Task: estimate the PBE0@PBE result for Li2AlBZrO6 (R3m).
Answer: calculated band-gap energy 5.46 eV

Q: What does PBE+D3(BJ) give for alpha-cristobalite silicon dioxide (ε_[110] = +2%, uniaxial)?
A: The calculated band-gap energy is 5.48 eV.
Experiment gives unstrained SiO2 (quartz, P3121) a band gap of 9.0 eV (approximate).

Q: What does DFT-PBEsol give for hexagonal gadolinium(III) oxide?
A: The calculated band-gap energy is 3.00 eV.
As measured, Gd2O3 (cubic, Ia-3) has a band gap of 5.4 eV.

Q: What does DFT (r2SCAN) give for Cr4GeS8 (F-43m) (remark: doubtful: the run may have ended in a false, metastable or unconverged electronic or spin state)?
A: The calculated band-gap energy is 0.35 eV.

Task: estimate the DFT (r2SCAN) result for RbCdCl3 (P63mc) (on the lattice of RbCdBr3) (remark: doubtful: the cells may differ in a second way, such as a distortion that only some of them made, so their differences needn't come from the stated change).
Answer: calculated band-gap energy 4.30 eV

Task: estimate the DFT-PBE result for tantalum(V) oxide (Cmmm).
Answer: calculated band-gap energy 2.28 eV
When Ta2O5 (phase not stated) is measured, the band gap is 4.0 eV (approximate).

Q: What does PBEsol0 give for WMo3Se8 (Pmm2) (remark: doubtful: the k-points may have missed a band edge, or a crossing of bands)?
A: The calculated band-gap energy is 1.89 eV.

Q: What does HSE06@PBE give for ordered MoSe1.5Te0.5 (P-3m1)?
A: The calculated band-gap energy is 0.86 eV.
In the lab, MoSe1.5Te0.5 (alloy, P63/mmc) shows an optical gap of 1.42 eV (1 layer, photoluminescence peak).

Q: What does PW91 give for lithium gallium oxide (P4/mmm) (ε_[001] = -1.6%, uniaxial)?
A: The calculated band-gap energy is 1.87 eV.
As measured, unstrained LiGaO2 (Pna21) has a band gap of 5.6 eV (powder, optical band gap).

Q: What does rSCAN give for Al2GaP3 (I-4m2) ((100) biaxial strain, ε∥ = +2%, ε⊥ = 0)?
A: The calculated band-gap energy is 1.88 eV.

Q: What does PBE0@PBE give for PHF2 (P2_12_12_1) (biaxially strained by +1% in the (001) plane)?
A: The calculated band-gap energy is 5.02 eV.

Q: What does LAK give for Al2InAs3 (I-4m2) (cell parameters taken from InAl2Sb3)?
A: The calculated band-gap energy is 0.36 eV.

Q: What does HSE06@PBE give for Ca3NCl3 (Pm-3m) (at 0.5 GPa)?
A: The calculated band-gap energy is 2.76 eV.

Task: estimate the DFT-PBEsol result for VAu4O4 (I-42m) (ε_[001] = +1%, uniaxial).
Answer: calculated band-gap energy 0.00 eV

Q: What does AM05 give for WNbRbO6 (Imma) (cell parameters taken from CsNbWO6)?
A: The calculated band-gap energy is 2.71 eV.

Task: estimate the GW (G₀W₀@PBE) result for Na4Au2SbAs (Amm2).
Answer: calculated band-gap energy 0.55 eV

Task: estimate the DFT (r2SCAN) result for SbFeO2F2 (C2/c) (remark: doubtful).
Answer: calculated band-gap energy 1.08 eV

Q: What does rev-vdW-DF2 give for TiNbSr2O6 (P4/mmm)?
A: The calculated band-gap energy is 0.00 eV.

Q: What does B3LYP give for HgCs2F4 (I4/mmm)?
A: The calculated band-gap energy is 4.04 eV.

Task: estimate the DFT-PBE result for Nb4Ta2C3 (P-3m1) (+1.5% strain along the [1-100] axis, no transverse cell relaxation).
Answer: calculated band-gap energy 0.00 eV

Task: estimate the DFT (r2SCAN) result for an atomically thin sheet of carbon (in-plane uniaxial ε = +2%, ⊥ shortest lattice translation).
Answer: calculated band-gap energy 0.00 eV

Task: estimate the rev-vdW-DF2 result for ordered W0.5Mo0.5O3 (P2_1/m) (P21/m configuration, 33% heteroatomic pairs).
Answer: calculated band-gap energy 1.22 eV

Task: estimate the GW (G₀W₀@PBE) result for NbBiI8 (C2/m).
Answer: calculated band-gap energy 0.90 eV

Task: estimate the DFT-PBEsol result for SnPbSrBaO6 (P3m1).
Answer: calculated band-gap energy 1.57 eV